DFT results

Task: estimate the r²SCAN result for KN₃ (R-3m).
Answer: mean atomic volume 20.4 Å3/atom
In experiments on KN3 (I4/mcm), the volume is 16.62 Å³/atom (diffraction).

Q: What does HSE give for vacancy-ordered double perovskite Cs₂SnBr₆ (Fm-3m)?
A: The computed electronic band gap is 2.17 eV.

Q: What does r²SCAN give for TiFeCo₂P₂ (I-42d)?
A: The mass density is 6.03 g cm⁻³, the E_compound − E_competing phases is 177 meV/atom, the cohesive energy E_c is 4.87 eV/atom and the electronic density of states at the Fermi level N(E_F) is 0.24 per eV per atom.

Q: What does r²SCAN give for Rb₂MnGeCl₆ (Fm-3m)?
A: The E_f is -1.68 eV/atom.

Task: estimate the the learned potential PET-OMATPES, at its own relaxed structure and not DFT's result for Li₂Co₂P₃O₁₁ (P1).
Answer: mean atomic volume of the MLFF-optimized structure 11.68 Å3/atom, E_f (MLIP energies, MLIP-relaxed geometries) -2.128 eV/atom and formation energy with respect to competing phases, with relaxations and energies from the same ML interatomic potential 41 meV/atom

Q: What does GGA-PBE give for Rb2NaAlAs2 (Ibam)?
A: The computed electronic band gap is 0.90 eV.

Task: estimate the r²SCAN+rVV10 result for Cs₆Fe₄O₉ (R-3).
Answer: computed electronic band gap 2.41 eV

Task: estimate the r²SCAN result for Zr₈Nb₃Zn₅ (Pm-3m) (nonmagnetic calculation).
Answer: mass density 7.26 g cm⁻³, cohesive energy E_c 4.64 eV/atom and electronic density of states at the Fermi level N(E_F) 0.79 per eV per atom

Task: estimate the r²SCAN+rVV10 result for LiLuI₄ (P2/c).
Answer: E_f -1.45 eV/atom

Task: estimate the r²SCAN result for NaFe₂Al₃O₉ (P-3) (species: Fe).
Answer: energy released on reaction with solid Fe 3.43 eV per Fe atom and first-stage gravimetric Fe uptake capacity 11.6 %

Q: What does r²SCAN+U fit to orders, mean field give for KMn2GaO6 (Cmcm) (transition: Curie)?
A: The mean-field Curie temperature from energy mapping is 122 K.

Task: estimate the r²SCAN result for LiAuF4 (P-42c).
Answer: magnetization M 0.00 μB per atom

Q: What does r²SCAN give for Sc₂In₃Pb₃ (Pmmm)?
A: The E_f is -0.26 eV/atom.

Q: What does GGA-PBE give for MoSi2 (Cccm)?
A: The E_f is -0.47 eV/atom.
In experiments on MoSi2 (I4/mmm), the formation enthalpy is -132 kJ/mol (298 K, Knudsen effusion).

Q: What does r²SCAN give for Lu₆Co₆Ni₁₆Al (Fm-3m)?
A: The highest magnetic moment on any atom is 1.82 μB, the magnetisation μ_0M is 0.39 T, the absolute spin polarisation at the Fermi level is 36 % and the FM stabilisation energy against the most favourable competing order is 32 meV per magnetic atom.

Q: What does rev-vdW-DF2 give for CsLiTl2Cl6 (F-43m)?
A: The magnetization M is 0.00 μB per atom.

Task: estimate the r²SCAN+U result for Sr₃(VO)₂(AsO₄)₄ (P1).
Answer: mass density 4.42 g cm⁻³ and E_compound − E_competing phases 66 meV/atom

Task: estimate the r²SCAN+rVV10 result for MgMnP₂S₆ (C2).
Answer: mass density 2.68 g cm⁻³, E_compound − E_competing phases 3 meV/atom and cohesive energy E_c 3.87 eV/atom

Task: estimate the r²SCAN+rVV10 result for RbOH·3H2O (Amm2).
Answer: computed electronic band gap 5.50 eV

Task: estimate the GGA-PBE result for δ′-Ti₂N (I4₁/amd).
Answer: mass density 4.78 g cm⁻³, E_compound − E_competing phases 15 meV/atom, cohesive energy E_c 6.59 eV/atom and electronic density of states at the Fermi level N(E_F) 0.42 per eV per atom
Experimentally, Ti2N (P42/mnm) has a density of 4.913 g/cm³ (X-ray density).

Q: What does HSE give for KNaSO₄ (P-3m1)?
A: The E_f is -1.88 eV/atom.

Task: estimate the an independent-particle absorption spectrum (r²SCAN, shifted to HSE06's gap) result for SrHgO₂ (C2/c) (gap: HSE06, wavelength: 589, thickness: 500).
Answer: computed absorption onset relative to the band gap 0.56 eV, polarization anisotropy of the absorption onset 0.13 eV, absorption coefficient at 589 nm 0.00 per μm, maximum theoretical power conversion efficiency (PCE) of a solar absorber layer 500 nm thick 0.0 %, n(589 nm) 1.99 and optical anisotropy Δn (589 nm) 0.268

Q: What does r²SCAN give for YScCl₃ (C2/m)?
A: The mean atomic volume is 25.5 Å3/atom.

Task: estimate the HSE result for Cs₂CuF₆ (I4/mmm).
Answer: highest magnetic moment on any atom 0.52 μB, magnetisation μ_0M 0.06 T and FM stabilisation energy against the most favourable competing order 0.0 meV per magnetic atom

Q: What does r²SCAN+rVV10 give for Cs₂NaAcCl₆ (Fm-3m)?
A: The E_f is -2.52 eV/atom.

Q: What does HSE give for Ba₂CdSb₂ (Cmc2₁)?
A: The computed electronic band gap is 1.03 eV.

Q: What does HSEsol give for TlGaSe₂ (I-4m2)?
A: The computed direct band gap is 1.70 eV, the mass density is 7.08 g cm⁻³ and the E_compound − E_competing phases is 49 meV/atom.
In the lab, TlGaSe2 (C2/c) shows a density of 6.4 g/cm³.

Task: estimate the HSEsol result for cubic K₂HfCl₆.
Answer: computed electronic band gap 5.33 eV

Q: What does r²SCAN give for Zr₂Ni₂AlSb (R3m)?
A: The E_f is -0.76 eV/atom.

Task: estimate the r²SCAN result for Sr₂InRuO₆ (P4₂/n).
Answer: maximum altermagnetic spin splitting 0.08 eV, mean altermagnetic band splitting 0.013 eV and energy by which the lowest altermagnetic ordering is favored over its best non-AM competitor 2.4 meV per magnetic atom

Q: What does r²SCAN give for AgPtO₃ (Fd-3m)?
A: The mass density is 9.22 g cm⁻³, the cohesive energy E_c is 3.84 eV/atom and the electronic density of states at the Fermi level N(E_F) is 0.543 per eV per atom.

Task: estimate the GGA-PBEsol result for Co₃O₄ (Cmmm) (compare: structure).
Answer: GGA-PBEsol atomic volume 9.08 Å3/atom, PBEsol formation energy -1.028 eV/atom and largest magnetic moment on any atom in GGA-PBEsol 2.01 μB
Experiment gives Co3O4 (Fd-3m) a volume of 9.37 Å³/atom (diffraction). Experiment gives Co3O4 (cobalt spinel) a formation enthalpy of -1.32 eV/atom.